DFT results

compound  space group  case  functional  remark  result  measured
InSiTe3  C2/m  -  r2SCAN+D3(BJ)  -  formation enthalpy -0.29 eV/atom  -
Ti₂SnPtS₈  P2/m, #10  -0.5% isotropic strain within the (001) plane  r2SCAN+D3(BJ)  -  distance from tin to the furthest atom in its first coordination sphere 2.562 Å; ε_⊥ (normal to the (001) plane) 0.443 %  -
Zn₂Ge₂PAs₃  P1, #1  [100] axis strained uniaxially by +2%  PBEsol  -  E_strain 2.568 meV atom⁻¹; stress along the uniaxial loading direction (positive for tension) 1.996 GPa  -
Ga₂Al₂As₃Sb  P3m1, #156  -  PBEsol  -  mean atomic volume 24.2 A^3/atom  -
InSb  Cmcm, #63  -0.5% isotropic strain within the (010) plane  PBEsol  -  mean atomic volume 26.8 A^3/atom  unstrained InSb (F-43m): volume = 33.85 Å³/atom (diffraction)
Ti₂Ir₂Co₂ZnGa  P4̄m2, #115  -  r2SCAN+rVV10  -  formation enthalpy -0.64 eV/atom  -
Fe₅Sn₂Si  Cmmm, #65  -  PET-OMat-S (machine-learned potential)  not the ground state  Θ_D (elastic) 309.0 K  -
CdHg₃S₂Te₂  R3m, #160  [11̄00] axis strained uniaxially by -1%  r2SCAN  -  unit cell dimension a 4.396 Å; lattice constant c 43.48 Å; density 7.022 g/cm³; mean distance to the closest neighbouring atom 2.657 Å; minimum first-shell distance around Hg 2.546 Å; distance from mercury to the furthest atom in its first coordination sphere 2.843 Å  -